First-principles data

At the GGA-PBEsol level, Zr2Si4CGe5 [#156] shows a volume of 19.3 Å³/atom.

At the PET-OMat-S (machine-learned potential) level, Cu2CdSnO4 [#164] (+1.2% biaxial strain in the (0001) plane) shows a volume of 15.3 Å³/atom.

According to PET-MAD-S 1.6 (machine-learned potential), LaAlPAs [#25] has a volume of 28.7 Å³/atom.

At the GGA-PBE level, ordered Cs0.5Na0.5Cd4Bi3 [#47] (+0.75% biaxial strain in the (001) plane) shows a volume of 33.7 Å³/atom.

According to MACE-MPA-0 (machine-learned potential), CaTiFe4 [F-43m] has a volume of 14.6 Å³/atom.

At the GGA-PBE level, PdCo5 [#187] (-2.4% biaxial strain in the (11-20) plane) shows a volume of 11.4 Å³/atom.

When CsPbI3 (Pnma) is measured, the volume is 47.46 Å³/atom (295 K, diffraction). At the GGA-PBEsol level, yellow-phase CsPbI3 shows a volume of 43.8 Å³/atom.

According to GFN1-xTB (tight binding), GaB3N2P2 [#44] (-0.8% biaxial strain in the (010) plane) has a volume of 14.0 Å³/atom.

According to PBE+U, Mg4GdZn2Al6 [#71] has a volume of 19.8 Å³/atom.

According to DFT-LDA, ordered Ge0.625Si0.375 [#160] (+2.25% uniaxial strain along [0001]) has a volume of 21.9 Å³/atom.

At the GGA-PBEsol level, Mg6S4SeTe [#156] shows a volume of 24.7 Å³/atom.

At the SevenNet-l3i5 (machine-learned potential) level, CSiO4 [F-43m] shows a volume of 13.5 Å³/atom.

When TaCo2 (Fd-3m) is measured, the volume is 12.59 Å³/atom (diffraction). At the GGA-PBEsol level, TaCo2 [#227] shows a volume of 12.2 Å³/atom.

At the DFT-LDA level, ScGaAlN3 [#156] shows a volume of 9.4 Å³/atom.

At the PBE+U level, ErGd2Ni11B4 [P6/mmm] shows a volume of 12.0 Å³/atom.

When LiNbO3 (R-3) is measured, the volume is 11.26 Å³/atom (diffraction). According to GGA-PBE, ilmenite-type LiNbO3 has a volume of 11.4 Å³/atom.

According to GGA-PBEsol, Li2BiNbO6 [#146] (-1.5% biaxial strain in the (0001) plane) has a volume of 10.8 Å³/atom.

According to PET-MAD-S 1.6 (machine-learned potential), W2AuAl5 [#123] (+0.5% biaxial strain in the (001) plane) has a volume of 15.4 Å³/atom.

According to GGA-PBE, C3Si [#186] has a volume of 8.2 Å³/atom.

According to PET-OMat-S+D3(BJ) (machine-learned potential), Ti3Si3N8 [R-3m] has a volume of 9.6 Å³/atom.

When unstrained Cu2S (P43212) is measured, the volume is 15.02 Å³/atom (diffraction). According to r2SCAN+D3(BJ)-ATM, tetragonal Cu2S (-0.5% uniaxial strain along [110]) has a volume of 14.3 Å³/atom.

At the PBE+D3(BJ) level, ordered Hf0.5Zr0.5Cl2F2 [#3] shows a volume of 22.5 Å³/atom.

In experiments on unstrained SrBiO2I (Cmcm), the volume is 22.80 Å³/atom (diffraction). At the GGA-PBEsol level, SrBiO2I [#63] (+0.5% biaxial strain in the (010) plane) shows a volume of 22.6 Å³/atom.

When PdPb2 (I4/mcm) at ambient pressure is measured, the volume is 22.95 Å³/atom (diffraction). According to r2SCAN meta-GGA, PdPb2 [#140] (at 1.5 GPa) has a volume of 23.0 Å³/atom.